1. hexagonal Si$_{3}$N$_{4}$(10$\bar{1}$0)/Bi$_{2}$GeTe$_{4}$(0001) heterojunction: r²SCAN+rVV10 with HSE06 band edges E$_{v}$(Si$_{3}$N$_{4}$) - E$_{v}$(Bi$_{2}$GeTe$_{4}$) -1.56 eV, E$_{c}$(Si$_{3}$N$_{4}$) - E$_{c}$(Bi$_{2}$GeTe$_{4}$) 3.89 eV
2. ErOsIr (103) surface [Imma]: r2SCAN γ$_{surf}$ 2.24 J/m2
3. MgVO$_{2}$ [I4$_{1}$/amd]: r2SCAN bulk elastic modulus 181 GPa
4. Fm-3m CaSe(100) on P63/mmc CuAlO2(10-10): r²SCAN+rVV10 with HSE06 band edges E$_{v}$(CaSe) - E$_{v}$(CuAlO$_{2}$) 1.21 eV, E$_{c}$(CaSe) - E$_{c}$(CuAlO$_{2}$) 0.549 eV
5. film of body-centered cubic W(111) on BaF$_{2}$(111): r²SCAN+rVV10 with HSE06 band edges (remark: this method failed a lab check: a barrier's change between two metals on one substrate) n-type Schottky barrier height 1.99 eV, p-type Schottky barrier height 6.84 eV
6. Im-3m W(111) on Fm-3m Rb2Te(111): r²SCAN+rVV10 with HSE06 band edges (remark: this method failed a lab check: a barrier's change between two metals on one substrate) n-type Schottky barrier height -0.0311 eV, p-type Schottky barrier height 2.55 eV
7. BiTaO$_{4}$(010)/Al$_{4}$C$_{3}$(0001) heterojunction: r²SCAN+rVV10 with HSE06 band edges E$_{v}$(BiTaO$_{4}$) - E$_{v}$(Al$_{4}$C$_{3}$) -2.08 eV, E$_{c}$(BiTaO$_{4}$) - E$_{c}$(Al$_{4}$C$_{3}$) -0.00614 eV
8. Pt3Al on amorphous ZrO2: r²SCAN with HSE06 band edges (remark: a learned potential made the glass; doubtful) p-type Schottky barrier height 3.16 eV
9. Fm-3m ScS(100) on P63/mmc Ti2GaC(0001): r²SCAN+rVV10 work of separation W$_{sep}$ 2.59 J/m2, shortest interatomic distance across the interface 2.54 angstrom, ΔΦ (ScS relative to Ti$_{2}$GaC) -2.05 eV
10. CsO(010) with a RbO(011) overlayer, coincidence cell 3: r²SCAN+rVV10 work of separation W$_{sep}$ 0.242 J/m2, shortest interatomic distance across the interface 2.70 angstrom, interface dipole Δ -0.000362 eV
11. CoNi$_{3}$Si$_{8}$ [P4/mmm]: r2SCAN ρ 4.99 g/cm³, E$_{hull}$ (compound itself excluded from the hull) 6 meV per atom, atomization energy per atom 5.07 eV per atom, electronic DOS g(E$_{F}$) 0.14 per eV per atom
12. Ca$_{5}$Ge$_{3}$ deposited on SiGe(001): r²SCAN with HSE06 band edges n-type Schottky barrier height 0.518 eV, p-type Schottky barrier height 0.517 eV
13. AlCa on top of Al$_{2}$O$_{3}$: r²SCAN with HSE06 band edges (remark: a learned potential made the glass; doubtful) p-type Schottky barrier height 5.15 eV
14. film of Ag(100) on CdO(100): r²SCAN+rVV10 with HSE06 band edges (remark: this method failed a lab check: a barrier's change between two metals on one substrate) n-type Schottky barrier height -0.721 eV, p-type Schottky barrier height 1.60 eV
15. BL GeAs: r²SCAN+rVV10 ideal work of separation 0.296 J/m2, in-plane interlayer spring constant per unit area (k$_{∥}$) 30.0 GPa/nm, interlayer gap measured between outermost atom centers 1.87 angstrom
16. F-43m GaP(111)B on P63mc ZnS(0001)A [4H polytype]: r²SCAN+rVV10 work of separation W$_{sep}$ 2.61 J/m2, shortest interatomic distance across the interface 2.34 angstrom, interface dipole Δ -0.562 eV
17. P63/mmc Tl(0001) on P63mc AlN(0001)A: r²SCAN+rVV10 with HSE06 band edges (remark: this method failed a lab check: a barrier's change between two metals on one substrate) n-type Schottky barrier height 2.43 eV, p-type Schottky barrier height 3.22 eV
18. film of Cu$_{3}$Sn(001) on AlN(10$\bar{1}$0), coincidence cell 2: r²SCAN+rVV10 with HSE06 band edges (remark: this method failed a lab check: a barrier's change between two metals on one substrate) n-type Schottky barrier height 2.93 eV, p-type Schottky barrier height 2.72 eV
19. NbC deposited on CdSe(0001): r2SCAN γ$_{int}$ 0.0422 J/m2
20. Fm-3m Pt(100) on Pnma Pt3Ge2(001), fit 2: r²SCAN+rVV10 work of separation W$_{sep}$ 3.53 J/m2, shortest interatomic distance across the interface 2.41 angstrom, ΔΦ (Pt relative to Pt$_{3}$Ge$_{2}$) 0.882 eV
21. rock-salt NbN(100) with an Os(10$\bar{1}$0) overlayer: r²SCAN+rVV10 work of separation W$_{sep}$ 4.03 J/m2, shortest interatomic distance across the interface 2.25 angstrom, ΔΦ (Os relative to NbN) 2.11 eV
22. W(110) coating on MgWO$_{4}$(010) (wolframite structure): r²SCAN+rVV10 with HSE06 band edges n-type Schottky barrier height 0.537 eV
23. I41/amd HfSiO4(101) on F-43m GaAs(110): r²SCAN+rVV10 with HSE06 band edges E$_{v}$(HfSiO$_{4}$) - E$_{v}$(GaAs) -2.61 eV, E$_{c}$(HfSiO$_{4}$) - E$_{c}$(GaAs) 3.37 eV
24. InP(100)/PbZrO$_{3}$(001) heterojunction: r²SCAN+rVV10 with HSE06 band edges E$_{v}$(InP) - E$_{v}$(PbZrO$_{3}$) 1.08 eV, E$_{c}$(InP) - E$_{c}$(PbZrO$_{3}$) -1.07 eV
25. BaF$_{2}$(111) with an Al(111) overlayer: r²SCAN+rVV10 shortest interatomic distance across the interface 1.85 angstrom, interface dipole Δ 1.76 eV
26. ZnGa$_{2}$O$_{4}$(100)/Ge(110) heterojunction, coincidence cell 3: r²SCAN+rVV10 with HSE06 band edges E$_{v}$(ZnGa$_{2}$O$_{4}$) - E$_{v}$(Ge) -3.59 eV, E$_{c}$(ZnGa$_{2}$O$_{4}$) - E$_{c}$(Ge) 0.162 eV
27. orthorhombic perovskite BaTiO$_{3}$(010)/Mg$_{2}$Ge(111) heterojunction: r²SCAN+rVV10 with HSE06 band edges E$_{v}$(BaTiO$_{3}$) - E$_{v}$(Mg$_{2}$Ge) -3.48 eV, E$_{c}$(BaTiO$_{3}$) - E$_{c}$(Mg$_{2}$Ge) -0.390 eV
28. WO$_{3}$ [P31m]: r2SCAN V/N 15.1 Å³ per atom [experimental value: WO3 (P21/c): volume 13.24 Å³/atom (diffraction)]
29. GdSi on Si(001): r²SCAN with HSE06 band edges (remark: 4f levels left out) n-type Schottky barrier height 0.333 eV, p-type Schottky barrier height 0.786 eV
30. P63mc CdSe(11-20) on P21/m Zn3Mo2O9(001): r²SCAN+rVV10 with HSE06 band edges E$_{v}$(CdSe) - E$_{v}$(Zn$_{3}$Mo$_{2}$O$_{9}$) 1.32 eV, E$_{c}$(CdSe) - E$_{c}$(Zn$_{3}$Mo$_{2}$O$_{9}$) -1.63 eV
31. ZrTa$_{3}$W$_{4}$ [Im$\bar{3}$m]: r2SCAN magnetic moment per atom 0.00 μ_B/atom
32. SrHCl(001) with a Pt(100) overlayer: r²SCAN+rVV10 (remark: this method failed a lab check: work of separation) work of separation W$_{sep}$ 0.670 J/m2